First-principles data

Compound; Space group; Case; Functional; Remark; Result; experiment
Be1 Te1; #216; uniaxial [111] strain of +0.5%; PBEsol on HSE06 bands + spin-orbit coupling; -; "electron mobility at 300 K (mean over directions) 442.3 cm²/(V s); electron mobility at 300 K (along the stress) 460.9 cm²/(V s); electron mobility at 300 K (across the stress, on average) 432.9 cm²/(V s); hole mobility at 300 K (mean over directions) 646.8 cm²/(V s); hole mobility at 300 K (along the stress) 439.6 cm²/(V s); hole mobility at 300 K (across the stress, on average) 750.3 cm²/(V s)"; unstrained Be1 Te1 (zincblende, F-43m): hole mobility 20 cm²/(V s) (298 K)
AuCu3-type YIn3; Pm-3m; -; DFT (PBE); -; volume 25.1 Å³/atom; volume 24.33 Å³/atom (diffraction)
K2PdC2; P-3m1; +1% uniaxial strain along [0001]; PET-OMAD-S (machine-learned potential); -; "energy relative to the unstrained cell 1.849 meV/atom; uniaxial stress, positive in tension 2.486 GPa"; -
Cd2 S3 Zn1; #156; -; PET-OMAD-S (machine-learned potential); -; "shear modulus (Hill average) 20.67 GPa; Young's modulus (Hill average) 55.96 GPa; elastic constant C11 93.64 GPa; elastic constant C12 47.19 GPa; elastic constant C13 44.84 GPa; elastic constant C33 113.8 GPa"; -
Fe1 Re1 Ti2; #123; -; DFT (PBEsol); -; bulk modulus 224 GPa; -
SrAg3; Pm-3m; -; DFT (PBE); -; density of states within about 0.4 eV of the Fermi level 0.446 states/eV per atom; -
CsCl-type RuAl; -; -; r2SCAN meta-GGA; -; volume 13.3 Å³/atom; volume 13.39 Å³/atom (diffraction)
Cd1 Sr1; #221; +2.25% [001]/[110] shear strain; DFT-LDA; -; "density of states within about 0.2 eV of the Fermi level 0.640 states/eV per atom; mean Fermi velocity 5.908 10⁵ m/s; energy relative to the unstrained cell 1.189 meV/atom; shear stress 0.578 GPa"; -
InAlSb2; P-4m2; -2.25% biaxial strain in the (001) plane; HSE06 hybrid DFT; -; calculated smallest direct gap 1.375 eV; -
B2 MgLa; -; uniaxial [001] strain of -2%; r2SCAN meta-GGA; -; "resistivity from phonons at 300 K (in the basal plane) 58.45 μΩ cm; resistivity from phonons at 300 K (along c) 62.76 μΩ cm; electron-phonon coupling constant λ 0.644; electrons' mean free path at 300 K 2.893 nm"; -
hcp Sc; #194; P = 4 GPa; DFT (PBEsol); without LO-TO splitting; top optical phonon 259 cm-1; Sc (P63/mmc) at ambient pressure: highest zone-centre phonon 230.5 cm⁻¹ (inelastic neutron scattering)
rock-salt RbCl; #225; -; DFT (PBE); -; volume 37.5 Å³/atom; volume 35.60 Å³/atom (diffraction)
NaCl-type RbBr; -; P = 1.5 GPa; rSCAN; -; volume 38.0 Å³/atom; RbBr (Fm-3m) at ambient pressure: volume 40.65 Å³/atom (diffraction)
N1 Ta1 V1; #156; -; DFT (PBEsol); -; energy of formation -0.96 eV/atom; -
C54 TiSi2; Fddd; -; DFT (PBEsol); -; "lattice constant a 4.758 Å; lattice constant b 8.170 Å; lattice constant c 8.512 Å; density 4.177 g/cm³; mean distance to the nearest neighbour 2.525 Å; shortest distance from Ti to another atom 2.538 Å"; a = 4.8, b = 8.27, c = 8.55 Å (quoted from Rosenkranz and Frommeyer, on the paper's own axes), density 4.12 g/cm³ (X-ray density)
ordered Hf₀.₇₅Zr₀.₂₅N; #221; -; DFT (PBE); -; density of states within about 0.4 eV of the Fermi level 0.306 states/eV per atom; -
alpha-Hf; -; P = 2 GPa; DFT (PBE); -; "density of states within about 0.2 eV of the Fermi level 0.775 states/eV per atom; mean Fermi velocity 3.587 10⁵ m/s"; -
α-cristobalite SiO₂; #92; -; DFT-LDA; -; energy relative to the P3121 structure 11.76 meV/atom; -
K2PdBr4; P4/mmm; +1% uniaxial strain along [001]; DFT (PBEsol); -; mean electron mass 0.73 m_e; -
zinc-blende ZnS; -; -1.5% isotropic strain within the (001) plane; DFT (PBEsol); -; mean electron mass 0.17 m_e; unstrained ZnS (F-43m): electron mass 0.2 m_e (infrared cyclotron resonance in pulsed fields)
Be3 Se4 Zn1; #215; -; PET-OMAD-S (machine-learned potential); -; volume 18.2 Å³/atom; -
Na2Te; Fm-3m; -; WC; -; hole mass (harmonic mean over directions) 0.642 m_e; -
Hg4Te3Se; P-43m; -; DFT (PBE); -; "shear modulus (Hill average) 12.30 GPa; Young's modulus (Hill average) 33.14 GPa; highest zone-centre vibration of the computed cell 135.9 cm⁻¹; energy of mixing from HgTe and HgSe in the F-43m structure 8.117 meV/atom; Poisson's ratio (Hill average) 0.347; longitudinal speed of sound in a polycrystal 2.662 km/s"; -
zinc-blende SiGe; F-43m; -1.5% biaxial strain in the (001) plane; DFT (PBE); -; volume 21.7 Å³/atom; -